rSCAN gives lanthanum orthoferrite (P3m1) a largest spin moment on one atom of 4.028 μB. Measurements on LaFeO3 (Pnma) find an ordered moment of 3.77 μB (powder, for Fe, time-of-flight neutron diffraction). SCAN predicts that manganese diiodide (C2/m) (-1.6% uniaxial deformation along [010]) has a largest spin moment on one atom of 4.447 μB. In the lab, unstrained MnI2 (hexagonal, P-3m1) shows an ordered moment of 4.6 μB (for Mn, neutron diffraction). DFT (r2SCAN) predicts that Ba1 Fe1 O5 Y2 (P4/mbm) has a largest spin moment on one atom of 3.550 μB. hybrid DFT (HSE06) gives an atomically thin sheet of manganese dichloride a largest spin moment on one atom of 4.513 μB. DFT (LDA) gives S4 Sn1 V1 (P-3m1) (-2% uniaxial deformation along [1-100]) a largest spin moment on one atom of 1.201 μB, an energy relative to the unstrained cell of 2.875 meV/atom and a uniaxial stress, positive in tension of -2.649 GPa. DFT (PBE) gives Al4 Co1 Y1 (Cmcm) a largest spin moment on one atom of 0.000 μB. DFT (r2SCAN) predicts that Mn9 O16 Zn3 (C2) has a largest spin moment on one atom of 4.430 μB. DFT (r2SCAN) predicts that BaV2B2O7 (Cmcm) has a largest spin moment on one atom of 1.770 μB. PBE+D2 predicts that alpha-lithium ferrophosphate (remark: not the ground state) has a largest spin moment on one atom of 3.336 μB. In the lab, LiFePO4 (Pnma) shows an ordered moment of 3.8 μB (olivine, for Fe, neutron diffraction). PBE+U predicts that Ba2 Mn6 O13 (C2/m) has a largest spin moment on one atom of 3.530 μB. hybrid DFT (HSE06) gives LaPrCl6 (P-6) (+0.8% biaxial strain in the (0001) plane) a largest spin moment on one atom of 1.905 μB. DFT (PBE) predicts that yttrium orthochromite (Pnma) (remark: not the ground state) has a largest spin moment on one atom of 2.355 μB. When it is measured, the ordered moment is 2.45 μB (for Cr, at 12 K, by neutron diffraction, on a powder). DFT (r2SCAN) gives cesium nickel trichloride (P6_3/mmc) a largest spin moment on one atom of 1.577 μB. As measured, it has an ordered moment of 1.05 μB (for Ni, extrapolated to 0 K). DFT (PBEsol) predicts that C1 Mn3 Zn1 (Pm-3m) (opposite spins on successive (111) layers) has a largest spin moment on one atom of 1.476 μB. In the lab, C1 Mn3 Zn1 (cubic, Pm-3m) shows an ordered moment of 1.6 μB (for Mn, ferromagnetic cubic phase, between 233 K and 380 K). DFT (PBE) predicts that Mn1 Rb2 Se2 (Ibam) (applied [010]–[100] shear of +5.4%) has a largest spin moment on one atom of 4.136 μB, an energy relative to the unstrained cell of 2.246 meV/atom and a shear stress of 0.387 GPa. DFT (r2SCAN) predicts that PrLiOS (P4/nmm) has a largest spin moment on one atom of 1.842 μB. revPBE predicts that Cr2 Mo1 O9 (P4/mmm) has a largest spin moment on one atom of 0.296 μB. DFT (PBE) predicts that Ca2 Mn1 P2 (Cm) has a largest spin moment on one atom of 3.960 μB. DFT (LDA) gives Co6 Mn1 Pt1 (P4/mmm) (+1.5% equibiaxial strain in (100), other strain components zero) a largest spin moment on one atom of 1.456 μB. B3LYP gives beta-Mn2V2O7 (C2/m) (+3% biaxial strain in the (100) plane, other dimensions held) a largest spin moment on one atom of 4.485 μB. Measurements on unstrained Mn2V2O7 (alpha, triclinic, P-1) find an ordered moment of 5.19 μB (single crystal, for Mn, 4 K, single-crystal neutron diffraction refinement). AM05 gives CoZnO2 (P-4m2) a largest spin moment on one atom of 2.226 μB. DFT (PBE) gives HfVO4 (I41md) (remark: doubtful) a largest spin moment on one atom of 0.813 μB. DFT (PBE) predicts that Fe8Pt4Sn4Si (I4/m) has a largest spin moment on one atom of 2.420 μB. PBE+U gives Na3Eu3GeAs4 (P63mc) a largest spin moment on one atom of 6.750 μB. DFT (r2SCAN) predicts that an atomically thin sheet of titanium(III) bromide (uniaxial strain of +1.5% parallel to the shortest primitive vector, no Poisson relaxation) has a largest spin moment on one atom of 0.874 μB. PBE+U gives F6 Li1 O2 V3 (P2_1/c) a largest spin moment on one atom of 1.950 μB. DFT (PBEsol) predicts that rhombohedral vanadium trioxide (applied [0001]–[1-100] shear of +1.5%) has a largest spin moment on one atom of 1.018 μB, an energy relative to the unstrained cell of 1.080 meV/atom and a shear stress of 2.478 GPa. As measured, unstrained V2O3 (R-3c) has an ordered moment of 1.2 μB (for V). DFT (r2SCAN) gives F12 Li1 Ni3 Rb2 (C2/m) a largest spin moment on one atom of 0.920 μB. DFT (PBE) predicts that Ca2 Co1 Ge3 (P6/mmm) has a largest spin moment on one atom of 1.450 μB. LDA+U predicts that MnO2 (Fd-3m) (-2.25% biaxial strain in the (001) plane) has a largest spin moment on one atom of 2.765 μB. When unstrained MnO2 (P42/mnm) is measured, the ordered moment is 2.34 μB (for Mn). HSEsol predicts that Co1 O6 Ru1 V2 (R3) (under biaxial strain of +2% in the (0001) plane) (remark: doubtful) has a largest spin moment on one atom of 1.826 μB. PBE+U predicts that Cr2 F2 O5 Sr3 (I4/mmm) has a largest spin moment on one atom of 2.850 μB.